Simulation summary

## (0001)-oriented beta-tin nitride surface, 8.7 Å thin film
LAK results
remark: doubtful: it includes the strain energy of another functional's geometry
E_surf: 1.86 J/m2

## Bi2Sb2Se3Te3 (space group Cm), two-dimensional structure, 1 monolayer
PBE+D3(BJ) results
computed band gap: 0.77 eV

## InAlO3 (space group R3c)
DFT (LDA) results
atomic volume: 10.0 A^3/atom

## (010)-oriented HZO surface (space group P2_1/m), 7.1 Å thin film
DFT-PBE results
CBM depth below vacuum: 2.29 eV

## (101)-oriented theta-Al2Cu surface (space group I4/mcm), 9.4 Å thin film
DFT-PBEsol results
electronic DOS in a window of about ±0.2 eV centered on the Fermi energy: 0.389 states/eV per atom

## PdNi (space group R-3m), (10-10) surface, 4.7 Å film
DFT-PBE results
electronic DOS in a window of about ±0.2 eV centered on the Fermi energy: 1.696 states/eV per atom
DOS spin polarization near E_F: -75.53 %
maximum spin magnetic moment on a single atom: 0.910 Bohr magnetons

## AuSn4 (space group C2/c)
DFT-r2SCAN results
electronic DOS in a window of about ±0.4 eV centered on the Fermi energy: 0.377 states/eV per atom

## α-titanium (space group P6_3/mmc)
DFT-PBE results
atomic volume: 17.4 A^3/atom
observed: volume 17.66 Å³/atom (diffraction)

## (11-20)-oriented hexagonal molybdenum disilicide surface, 6.1 Å thin film
DFT-PBEsol results
E_surf: 2.40 J/m2

## (11-20)-oriented MgZnO2 surface (space group P-6m2), 7.0 Å thin film
rigid-ion Morse (force field) results
E_surf: 1.15 J/m2

## Hg9Zn9PS17 (space group P31m)
DFT (LDA) results
computed gap between the highest occupied and lowest unoccupied levels: 0.000 eV

## Janus SnSSe, two-dimensional structure, 1 monolayer
DFT (LDA) results
E_f: -0.37 eV atom⁻¹

## Y3In2Al2GaN8 (space group Cm)
DFT-PBEsol results
average distance from Al to its 5 nearest neighbors: 2.138 Å
average distance from Ga to its 5 nearest neighbors: 2.158 Å

## Zr2Ti3N5 (space group C2/m), (001) surface, 19.5 Å film
DFT-PBEsol results
computed band gap: 0.00 eV

## Ge7Si5 (space group P3m1), neutral Ge vacancy (site 5 of 7), 48-atom cell
WC results
computed gap between the highest occupied and lowest unoccupied levels: 0.000 eV

## Hg3SSeTe (space group P3m1), (11-20) surface, 4.5 Å film
DFT-PBEsol results
CBM depth below vacuum: 4.00 eV

## (110)-oriented RuFeCoSi surface (space group F-43m), 4.0 Å thin film
MACE-MPA-0 (machine-learned potential) results
E_surf: 1.90 J/m2

## (100)-oriented ZrTiGe2Si2 surface (space group C2), 6.6 Å thin film
DFT-PBE results
electronic DOS in a window of about ±0.2 eV centered on the Fermi energy: 0.591 states/eV per atom

## GeSi2O6 (space group C222)
DFT-PBEsol results
atomic volume: 14.6 A^3/atom

## ScBiAlGaO6 (space group R3)
DFT-PBEsol results
speed of sound (shear waves, polycrystal): 3.378 km s⁻¹
Debye temperature from elastic constants: 506.8 K

## ZrTa5C6 (space group P-3m1), neutral Zr vacancy, 48-atom cell
DFT-r2SCAN results
average outward relaxation of the first-neighbor shell around the defect: 0.055 Å
maximum change in position of a host atom: 0.074 Å

## Ti3NiSi4 (space group Pm), germanium substituting for silicon (10-fold site), Ge doping level: 6.25%
DFT-r2SCAN results
electronic DOS in a window of about ±0.4 eV centered on the Fermi energy: 0.510 states/eV per atom

## (11-20)-oriented CuPt-ordered InGaSb2 surface, 6.7 Å thin film
DFT-PBEsol results
WF: 4.61 eV

## TiZrCN (space group P4mm), boron substituting for carbon (next to 5 Ti and 1 Zr), on 1 of 8 sublattice sites
SCAN results
remark: doubtful: it includes the strain energy of another functional's geometry
substitution energy: 0.88 eV

## Li2MnCoAs2 (space group P-4m2)
PET-OMat-S (machine-learned potential) results
remark: without LO-TO splitting
highest optical phonon frequency at Γ: 337 cm^-1

## In3NPAs (space group Cm)
MACE-MPA-0+D3(BJ) (machine-learned potential) results
Debye temperature from elastic constants: 254.1 K

## (010)-oriented Nb2AsP surface (space group Imm2), 3.4 Å thin film
DFT-PBE results
remark: doubtful: the gap is so narrow that the bands may be crossed or inverted
computed band gap: 0.05 eV

## Ni3PtPd2Au2 (space group Fmm2)
DFT-PBE results
remark: doubtful
formation energy referenced to the Pmm2 phases of Pt2PdAu and Ni2PdAu: -21.54 meV atom⁻¹

## Zr4AlPb (space group P-6m2)
DFT-PBE results
electronic DOS in a window of about ±0.4 eV centered on the Fermi energy: 0.742 states/eV per atom

## (11-20)-oriented CdZnS2 surface (space group P3m1), 7.9 Å thin film
DFT-PBEsol results
CBM depth below vacuum: 3.98 eV

## (100)-oriented tetragonal perovskite strontium hafnate surface, 8.6 Å thin film
DFT-PBEsol results
remark: doubtful
computed lowest direct bandgap: 3.728 eV
observed: SrHfO3 (Pnma): band gap 6.1 eV (film, spectroscopic ellipsometry)

## TaNbWS6 (space group Cm), two-dimensional structure, 1 monolayer
PBE+D3(BJ) results
average nearest-neighbor distance: 2.440 Å
z_max − z_min of the atomic positions: 3.176 Å
cell parameter a: 3.261 Å
b-axis length: 16.98 Å